{"compound": "PuIn2", "space_group": "Cmmm", "method": "PBEsol", "remark": "not the ground state", "net spin moment [Bohr magnetons per atom]": 0.0}
{"compound": "C12H10Cl2HgN2O4", "space_group": "P-1", "system": "at 2 GPa", "method": "r2SCAN+D3(BJ)-ATM", "cell volume per atom [A^3/atom]": 10, "experiment": "C12H10Cl2HgN2O4 (P-1) at ambient pressure: volume = 11.63 Å³/atom (298 K, diffraction)"}
{"compound": "VRu2Zn", "space_group": "Fm-3m", "method": "r2SCAN+SOC", "computed energy gap [eV]": 0.0}
{"compound": "Ba2LuBiO6", "space_group": "C2/m", "method": "HSE06", "computed energy gap [eV]": 3.5}
{"compound": "distorted-rutile NbO2", "space_group": "I41/a", "system": "at 1.5 GPa", "method": "r²SCAN", "cell volume per atom [A^3/atom]": 12, "experiment": "NbO2 (I41/a) at ambient pressure: volume = 11.68 Å³/atom (diffraction)"}
{"compound": "Cr5Te6Se2", "space_group": "C2/m", "method": "r²SCAN", "density of states within about 0.4 eV of the Fermi energy [states/eV per atom]": 0.301, "spin polarization near EF [%]": 61.71, "largest local spin magnetic moment μ_spin [Bohr magnetons]": 3.225}
{"compound": "Pd5SnTe2", "space_group": "I4/mmm", "system": "+2% biaxial strain in the (001) plane", "method": "r2SCAN+D3(BJ)", "cell volume per atom [A^3/atom]": 20}
{"compound": "cubic perovskite BaNbO3", "system": "+2% biaxial strain parallel to (110)", "method": "PET-OMAD-S (machine-learned potential)", "cell volume per atom [A^3/atom]": 14, "experiment": "unstrained BaNbO3 (Pm-3m): volume = 13.18 Å³/atom (diffraction)"}
{"compound": "KTlO", "space_group": "C2/m", "system": "uniaxial strain ∥ [010]: -3.6%, transverse dimensions constant", "method": "GW (G0W0@HSE06)", "computed energy gap [eV]": 2.4}
{"compound": "Zr4S5Se2Te", "space_group": "P3m1", "method": "SCAN", "remark": "doubtful: the average over energy may be far from the value at the Fermi level itself, and can even change the other way", "density of states within about 0.4 eV of the Fermi energy [states/eV per atom]": 0.405}
{"compound": "HRhS2", "space_group": "Pmn21", "system": "+1.6% biaxial strain parallel to (010)", "method": "HSE06+D3", "computed energy gap [eV]": 1.4}
{"compound": "ScNbNi4Al2", "space_group": "P-6m2", "method": "TM", "cell volume per atom [A^3/atom]": 14}